Computed values

rhombohedral InSc2Al4N7 in R3m by HSE06 hybrid DFT → calculated minimum direct energy gap 2.686 eV
Ca2ScCu4Ge3 in P-4m2 by GGA-PBEsol → volume 18 Å^3/atom
triclinic C3S8 in P-1, at 3 GPa by rVV10 → volume 18 Å^3/atom [measured: C3S8 (P-1) at ambient pressure: volume 20.98 Å³/atom (diffraction)]
orthorhombic ZrTa2Ti3Sn3 in Amm2 by optB88-vdW → electronic DOS in a window of about ±0.2 eV centered on the Fermi energy 0.708 states/eV per atom
trigonal Cd2Be6S5Te3 in P3m1 by r2SCAN meta-GGA → calculated density 4.256 g cm⁻³, mean nearest-neighbor separation 2.260 Å, a-axis length 3.801 Å, unit-cell edge length c 25.63 Å, avg. NN distance at the Be site (4 neighbors) 2.299 Å
NiWO4 in P2/c by GGA-PBEsol → volume 10 Å^3/atom [measured: volume 10.65 Å³/atom (diffraction)]
tetragonal ScCo2Al5 in I4/mmm by PET-OMat-S (machine-learned potential) → Voigt–Reuss–Hill shear modulus 78.10 GPa, E_Hill 188.5 GPa, elastic modulus C11 211.5 GPa, elastic modulus C12 46.91 GPa, elastic modulus C13 67.86 GPa, elastic modulus C33 176.0 GPa
rhombohedral ZnCN2 in R-3m, -2% [1-100] uniaxial strain by HSE06 hybrid DFT → calculated minimum direct energy gap 4.787 eV
rhombohedral Li2TaBiO6 in R3 by GGA-PBEsol → electron band mass 0.76 mₑ
LaScGeN2O2 in P3m1 by GGA-PBEsol → volume 15 Å^3/atom
rhombohedral Ru2HfVN4 in R3m by GGA-PBEsol → volume 10 Å^3/atom
tetragonal CaCu2GeS4 in I-42m by MACE-MPA-0 (machine-learned potential) (remark: without LO-TO splitting) → highest phonon wavenumber at q = 0 (without LO–TO splitting) 361 cm⁻¹
monoclinic TiHfSn2S8 in P2/m, using the TiVSn2S8 cell parameters by r²SCAN+D3(BJ) → electronic DOS in a window of about ±0.4 eV centered on the Fermi energy 0.115 states/eV per atom
rock-salt InN in Fm-3m by PET-OMAD-S (machine-learned potential) → longitudinal wave speed c_L in a polycrystal 5.988 km s⁻¹, aggregate shear-wave velocity V_S 3.424 km s⁻¹, Debye temperature Θ_D from the average sound velocity 487.1 K [measured: InN (wurtzite, P63mc): Debye temperature 660 K (calorimetric, calorimetry)]
cubic Mg6Si2NF in Fm-3m by TPSS → heat of formation -0.7 eV atom⁻¹
trigonal ULa2O6 in P-3m1 by DD-RSH-CAM → calculated minimum direct energy gap 4.601 eV